First-principles data

Q: What does r²SCAN give for CaCdCu4O6 (space group Pmm2)?
A: The E_form is -1.22 eV/atom.

Q: What does vdW-DF-cx give for NbTiSb (space group I4mm)?
A: The volume per atom is 18.5 Å³/atom.

Q: What does rev-vdW-DF2 give for PbSeS (space group P-4m2)?
A: The volume per atom is 28.1 Å³/atom.

Task: estimate the MACE-MPA-0 (machine-learned potential) result for MoV2C (space group Cmcm).
Answer: softest optical mode frequency at q = 0 (negative if unstable) 120.6 cm⁻¹

Q: What does rev-vdW-DF2 give for HfS5 (space group Cmcm) (on the lattice of TiS5)?
A: The RI at 589 nm is 3.386, the RI at 193 nm is 2.198 and the optical extinction coefficient at a wavelength of 193 nm is 2.176.

Q: What does HSE06 give for LaPdCuLi (space group R3m)?
A: The softest optical mode frequency at q = 0 (negative if unstable) is 77.76 cm⁻¹.

Task: estimate the MACE-MPA-0 (machine-learned potential) result for CrTa8 (space group I4/mmm).
Answer: bulk modulus K 210 GPa

Task: estimate the CAM-B3LYP result for ordered Cs3OCl0.5Br0.5 (space group Cmmm) (on the lattice of Rb6O2ClBr).
Answer: calculated E_gap 4.92 eV

Task: estimate the LDA result for Zr3Pd2Cu (space group Cmmm).
Answer: near-Fermi-level density of states (DOS, window half-width ≈ 0.2 eV) 1.078 states/eV per atom

Q: What does LDA give for C2H4O2SSe (space group Pc) (at 3 GPa)?
A: The calculated minimum direct band gap is 2.864 eV.

Task: estimate the r²SCAN result for ZrLaSbO6 (space group P312).
Answer: volume per atom 14.5 Å³/atom

Task: estimate the PBEsol result for PtFe2Mn (space group I-4m2) (remark: not the ground state).
Answer: ρ 12.99 g/cm^3, average nearest-neighbor distance ⟨dNN⟩ 2.532 Å, lattice parameter a 3.581 Å, cell length c 7.212 Å and avg. NN distance at the Mn site (12 neighbors) 2.538 Å

Task: estimate the PBEsol+D3(BJ) result for ordered AlP0.2As0.6Sb0.2 (space group Imm2) (Imm2 order with 20% unlike pairs).
Answer: volume per atom 22.9 Å³/atom

Q: What does PET-OMat-S (machine-learned potential) give for Ni2VTi2Zr3 (space group C2) (remark: without LO-TO splitting)?
A: The highest optical phonon frequency at Γ is 277 cm⁻¹.

Task: estimate the r²SCAN result for HfSnSe4 (space group P-42c).
Answer: ρ 5.307 g/cm^3, average nearest-neighbor distance ⟨dNN⟩ 2.525 Å, lattice parameter a 5.959 Å, cell length c 10.80 Å and avg. NN distance at the Hf site (4 neighbors) 2.520 Å

Task: estimate the PET-OMAD-S (machine-learned potential) result for BaTeBr (space group Immm) (remark: without LO-TO splitting).
Answer: highest optical phonon frequency at Γ 123 cm⁻¹

Task: estimate the PBEsol result for AlCo4Ti5 (space group P4/mmm) (-1% biaxial strain in the (110) plane).
Answer: volume per atom 13.2 Å³/atom

When Pt3V (phase not stated) at ambient pressure is measured, the ordered moment is 1 μB (for V, 1.7 K, atomically ordered).
Q: What does LDA give for Pt3V (space group Pm-3m) (at 3 GPa)?
A: The near-Fermi-level density of states (DOS, window half-width ≈ 0.2 eV) is 1.069 states/eV per atom, the spin polarization ratio near the Fermi energy is 74.44 % and the largest local spin magnetic moment μ_spin is 1.254 Bohr magnetons.

Q: What does HSE12+SOC give for SnCuAu2 (space group R3m)?
A: The near-Fermi-level density of states (DOS, window half-width ≈ 0.2 eV) is 0.257 states/eV per atom and the Fermi-surface average of vF is 12.34 10⁵ m/s.

Task: estimate the PBEsol result for WCdN2 (space group P6_3/mmc) (on the lattice of ZnWN2).
Answer: harmonic mean of the directional hole effective masses 0.781 mₑ, Hill shear modulus 163.3 GPa, isotropic Young's modulus in the Voigt–Reuss–Hill (VRH) scheme 438.2 GPa, C11 680.4 GPa and C12 351.0 GPa

Q: What does HSE06+BSE give for CuLaSe2 (space group P6_3/mmc)?
A: The reflectance R at λ = 589 nm is 19.13 % and the RI at 589 nm is 2.555.

Task: estimate the PBEsol result for YInSe2 (space group Cmme) (on the lattice of InYS2).
Answer: near-Fermi-level density of states (DOS, window half-width ≈ 0.4 eV) 0.274 states/eV per atom

In experiments on unstrained ZnS (P63mc), the hole mass is 1.4 m_e (along c, top).
Task: estimate the PBEsol+D3(BJ) result for wurtzite zinc sulphide (+2.4% shear strain between [1-100] and [11-20]).
Answer: harmonic mean of the directional hole effective masses 0.433 mₑ

Q: What does PBEsol give for In6CuSb2 (space group P-62m) (P-62m order with 42% unlike pairs)?
A: The E_form is 0.08 eV/atom.

Task: estimate the HSE06+D3 result for C3H3BrN2O3 (space group P21/m) (+0.5% biaxial strain in the (100) plane).
Answer: longest O bond length in the first coordination shell 1.440 Å and strain component in the direction normal to (100) -0.634 %

In experiments on WSe2 (2H (Bernal-stacked) bilayer, P63/mmc), the hole mass is 0.38 m_e (few layers, 2 layers, scanning SET compressibility).
Task: estimate the GFN1-xTB (tight binding) result for 2H-tungsten diselenide (+2.25% shear strain between [11-20] and [1-100]).
Answer: harmonic mean of the directional hole effective masses 0.770 mₑ, strain energy per atom 2.362 meV per atom and shear stress component 1.782 GPa

Q: What does PBEsol give for SnCrCs4Br12 (space group R-3m)?
A: The volume per atom is 33.7 Å³/atom.

Task: estimate the SevenNet-l3i5+D3(BJ) (machine-learned potential) result for Sn2ScNaO6 (space group P4/mmm) (remark: without LO-TO splitting).
Answer: highest optical phonon frequency at Γ 823 cm⁻¹

Q: What does r²SCAN give for magnesium metagermanate (space group R3) (-3.6% biaxial strain in the (0001) plane) (remark: doubtful)?
A: The harmonic mean of the directional hole effective masses is 1.881 mₑ.

As measured, unstrained Ga4SnS7 (monoclinic, Pc) has a band gap of 3.1 eV.
Q: What does PBE0 give for Ga4SnS7 (space group Pc) (+2% biaxial strain in the (001) plane)?
A: The calculated E_gap is 3.73 eV.

In the lab, Ca2SiO4 (P21/c) shows a volume of 14.02 Å³/atom (298 K, diffraction).
Q: What does HSE06 give for dicalcium silicate (space group P2_1/m)?
A: The volume per atom is 13.2 Å³/atom.

Q: What does HSE06 give for Al5CoPt4 (space group P4/mmm) (on the lattice of Rh4CoAl5)?
A: The calculated E_gap is 0.00 eV.